DFT results

DFT-PBEsol gives tetragonal HfO₂ a mean atomic volume of 11 Å³/atom. Experimentally, HfO2 (P21/c) has a volume of 11.53 Å³/atom (diffraction). DFT-PBEsol gives AgIn (P2₁/m) a mean atomic volume of 20 Å³/atom. SevenNet-0 (machine-learned potential) predicts that Rh₄Ni₅ (I4/mmm) has a mean atomic volume of 13 Å³/atom. DFT (r2SCAN) gives BaSr3Bi2S (I4mm) a mean atomic volume of 39 Å³/atom. EAM (force field) gives Co₂NiAg (I4/mmm) a mean atomic volume of 13 Å³/atom. DFT-PBEsol gives LuO2 (C2/m) a mean atomic volume of 12 Å³/atom. DFT (r2SCAN) predicts that InGa4P2As3 (I-4m2) has a mean atomic volume of 23 Å³/atom. OFR2 predicts that Zr₄Si₄Te₂SeS (I4mm) has a mean atomic volume of 20 Å³/atom. DFT (r2SCAN) predicts that NiSn (P6/mmm) has a mean atomic volume of 17 Å³/atom. Experimentally, NiSn (P63/mmc) has a volume of 18.18 Å³/atom (diffraction). DFT (LDA) predicts that AuCu₂Ag₄In₂ (Cm) has a mean atomic volume of 16 Å³/atom. DFT (r2SCAN) predicts that NiPS (P2₁/c) has a mean atomic volume of 14 Å³/atom. In the lab, NiPS (P213) shows a volume of 14.16 Å³/atom (diffraction). SevenNet-0 (machine-learned potential) gives Cs2HgF6 (Fm-3m) a mean atomic volume of 23 Å³/atom. MACE-MPA-0+D3(BJ) (machine-learned potential) predicts that Ba₂TeSeS₂ (Pm) has a mean atomic volume of 31 Å³/atom. DFT (r2SCAN) predicts that Mn2HfZr2S8 (C2/m) has a mean atomic volume of 22 Å³/atom. HISS predicts that Ag₃AuSn₄Sb₄ (P4̄3m) has a mean atomic volume of 26 Å³/atom. DFT-PBEsol gives LaFe₂AsN (Cmcm) a mean atomic volume of 14 Å³/atom.